Calculated properties

Within PBEsol, rutile RuO₂ (-0.5% uniaxial strain along [001]) is found to have an electron-phonon resistivity at 300 K of 42.5 uOhm cm. As measured, unstrained RuO2 (P42/mnm) has a resistivity of 35 μΩ cm.

body-centered cubic Ta was studied in r²SCAN, where its electron-phonon resistivity at 300 K equals 14.3 uOhm cm. Experiment gives it a resistivity of 13.1 μΩ cm (bcc, 300 K).

rocksalt ZrN (-3% biaxial strain in the (001) plane) was studied in PBEsol, where its electron-phonon resistivity at 300 K equals 9.6 uOhm cm. As measured, unstrained ZrN (NaCl type, Fm-3m) has a resistivity of 13.6 μΩ cm (298 K).

Within PBEsol, hcp Ag (+0.5% biaxial strain in the (0001) plane) is found to have an electron-phonon resistivity at 300 K of 2.1 uOhm cm. Experiment gives unstrained Ag (Fm-3m) a resistivity of 1.6 μΩ cm (300 K).

Within r²SCAN, Hf1 N2 Ta1 (P-6m2, #187) is found to have an electron-phonon resistivity at 300 K of 29.0 uOhm cm.

Cu (Fm-3m) was studied in r²SCAN, where its electron-phonon resistivity at 300 K equals 1.7 uOhm cm. Experimentally, Cu (Fm-3m) has a resistivity of 1.72 μΩ cm (fcc, 293 K).

C1 Hf1 N1 Zr1 (P4/mmm, #123) was studied in PBEsol, where its electron-phonon resistivity at 300 K equals 12.4 uOhm cm.

TiMoVC2 (R3m) was studied in PBEsol, where its electron-phonon resistivity at 300 K equals 19.6 uOhm cm.

Pd was studied in PBEsol (remark: doubtful), where its electron-phonon resistivity at 300 K equals 8.3 uOhm cm. As measured, it has a resistivity of 10.8 μΩ cm (293 K).

Within r²SCAN, hexagonal WC (P-6m2, #187) (+2.4% uniaxial strain along [0001]) is found to have an electron-phonon resistivity at 300 K of 13.3 uOhm cm. Experiment gives unstrained WC (hexagonal, P-6m2) a resistivity of 20 μΩ cm (293 K).

RhAl (P3m1) was studied in PBEsol, where its electron-phonon resistivity at 300 K equals 11.6 uOhm cm.

Within PBEsol, breithauptite (NiSb) (P6₃/mmc, #194) (at 15 GPa) is found to have an electron-phonon resistivity at 300 K of 6.2 uOhm cm.

Within PBEsol, WNbC2 (P-6m2) (on the lattice of TaNbC2) is found to have an electron-phonon resistivity at 300 K of 30.3 uOhm cm.

Within r²SCAN, RuAl (P-6m2) (on the lattice of RuCu) is found to have an electron-phonon resistivity at 300 K of 10.7 uOhm cm. Experiment gives unstrained RuAl (Pm-3m) a resistivity of 14.3 μΩ cm (polycrystal, 300 K, van der Pauw).

Within PBEsol, C2 Ti1 V1 Zr1 (R3m, #160) (on the lattice of TiTaVC2) is found to have an electron-phonon resistivity at 300 K of 24.5 uOhm cm.

Within r²SCAN, C2 Hf1 Ta1 (P-3m1, #164) is found to have an electron-phonon resistivity at 300 K of 34.4 uOhm cm.